| crystal | space group | system | theory | result | experiment |
|---|---|---|---|---|---|
| BaCa2Bi2 | P-3m1 | - | PET-OMat-S (machine-learned potential) | elastic stiffness constant C44 19.33 GPa; Poisson's ratio νH in the Hill approximation 0.262; isotropic aggregate VP 2.981 km/s; polycrystalline shear wave velocity 1.694 km/s; θD from the mean sound velocity 161.8 K | - |
| BaZrIn6 | P4/mmm | - | PBEsol | lattice parameter a 4.639 Å; lattice parameter c 9.304 Å; density 7.609 g/cc; mean distance to the closest neighbouring atom 3.184 Å; minimum first-shell distance around Ba 3.280 Å; first-shell Ba bond distance (max.) 3.423 Å | - |
| niobium carbide | Fm-3m | constrained to the HfC lattice | PBE | bulk modulus B 198 GPa | unstrained NbC (Fm-3m): bulk modulus 300 GPa (ultrasonic) |
| InVSi2S2 | P4mm | - | PBE | average volume per atom 16.8 Å³ per atom | - |
| KCuO | I4/mmm | - | PBEsol | average volume per atom 19.0 Å³ per atom | volume 19.82 Å³/atom (diffraction) |
| Ga6AlN2As5 | Cm | - | PET-OMAD-S (machine-learned potential) | lowest q = 0 optical phonon frequency ν_opt (minus sign if imaginary) 55.54 cm^-1 | - |
| BaSnO2 | P4mm | on the lattice of PbSnO2 | rVV10 | mean distance to the closest neighbouring atom 2.275 Å; average Ba-site bond length (4 nearest neighbors) 2.547 Å | - |
| Ga3Al4PAs6 | Cm | +1% biaxial strain in the (100) plane | HSE06@PBE | calculated min. direct gap 1.726 eV | - |